Measurements on Co0.75Mn0.25 (alloy, Fm-3m) find an ordered moment of 0.6 μB (for Co, average moment). According to GGA-PBEsol, MnCo3 (Pm-3m) has a DOS near E_F (about ±0.2 eV) of 1.403 states/eV per atom, a ⟨v_F⟩ of 2.705 10⁵ m/s, a spin polarization near E_F of 33.27 % and a largest atomic spin magnetic moment of 2.165 μB.